First-principles data

rock-salt GdAs
functional: HSEsol
Gd spin moment: 7.04 μ_B

Ga4SnSe7 (Pc)
functional: r2SCANh
lattice constant a: 7.635 Å
cell length b: 6.737 Å
c lattice constant: 13.134 Å
interaxial angle β: 106.43 deg
experiment: a = 7.577, b = 6.666, c = 13.023 Å (293 K, X-ray diffraction, on the paper's own axes)

WAl4 (Cm, No. 8)
functional: revPBE
magnetization M: 0.00 μB per atom

rock-salt BaO
functional: r2SCAN0
elastic stiffness coefficient c33: 137 GPa
elastic stiffness coefficient c44: 36.1 GPa
elastic stiffness coefficient c66: 36.1 GPa
experiment: C44 = 34.4 GPa (rocksalt)

Fe2P-type Ni2P
functional: rev-vdW-DF2
enthalpy of formation: -0.48 eV per atom
experiment: formation enthalpy = -44.17 kcal/mol, or -0.6385 eV/atom (298 K)

SnP2S6 (R3)
functional: r2SCAN0
mean atomic volume: 23.7 Å³/atom

cubic CsPbCl3 (Pm-3m, No. 221)
functional: SCAN
elastic stiffness coefficient c33: 59.0 GPa
elastic stiffness coefficient c44: 5.4 GPa
elastic stiffness coefficient c66: 5.4 GPa
experiment: C44 = 5.04 GPa (by ultrasound)

MnNi (P4/mmm)
functional: DFT (PBEsol)
lattice constant a: 2.495 Å
c lattice constant: 3.550 Å
experiment: a = 2.61, c = 3.49 Å (diffraction)

GdPd (Cmcm, No. 63)
functional: DFT (PBE)
mean atomic volume: 23.4 Å³/atom
experiment: volume = 22.41 Å³/atom (diffraction)

Li2O (Fm-3m, No. 225)
functional: DFT (PBE)
theoretical E_gap: 4.97 eV
experiment: band gap = 8.0 eV (single crystal)

Cs2NaBiCl6 (Fm-3m)
functional: LAK
enthalpy of formation: -1.96 eV per atom

Ba2In2Se5 (Pbca)
functional: revPBE+D3
theoretical E_gap: 1.50 eV

TiB (Pnma, No. 62)
functional: LAK
magnetization M: 0.00 μB per atom

body-centered cubic V
functional: BEEF-vdW
bulk modulus: 183 GPa
experiment: bulk modulus = 156 GPa (bcc)

C16 Zr2Ni (I4/mcm)
functional: PET-OMat (a learned potential that was trained on PBE), at its own relaxed structure and not DFT's
enthalpy of formation: -0.33 eV per atom
experiment: formation enthalpy = -93.5 kJ/mol (by direct synthesis calorimetry)

NiAs-type PtPb
functional: revPBE
enthalpy of formation: -0.22 eV per atom
experiment: formation enthalpy = -69.39 kJ/mol (high-temperature direct synthesis calorimetry)

spinel MnV2O4
functional: DFT (r2SCAN)
magnetization M: 0.43 μB per atom
experiment: saturation moment per atom = 0.3 μB (spinel)

Cs2HgSn3Se8 (P212121)
functional: r2SCANh
theoretical E_gap: 2.13 eV
experiment: band gap = 1.96 eV (orthorhombic)

PbCuAsS3 (Pmn21)
functional: r2SCAN0
high-frequency dielectric constant: 6.88

SeCl4 (C2/c)
functional: DFT (PBEsol)
mean atomic volume: 30.2 Å³/atom
experiment: volume = 27.18 Å³/atom (diffraction)

α-Bi2O3, based on the r2SCAN crystal structure
functional: G0W0 from HSE06
theoretical E_gap: 3.87 eV
experiment: band gap = 2.8 eV (approximate)

green phase BaHo2CuO5
functional: HSEsol
high-frequency dielectric constant: 4.27

eta-AuSn4 (Ccce)
functional: PET-OMATPES (a learned potential that was trained on r2SCAN), at its own relaxed structure and not DFT's
enthalpy of formation: 0.04 eV per atom
experiment: AuSn4 (η, Aea2): formation enthalpy = -38.7 kJ/mol (273 K)

SbO2 (Pna21, No. 33)
functional: RPBE
theoretical E_gap: 1.80 eV
experiment: band gap = 3.26 eV (powder, UV-vis absorption at room temperature)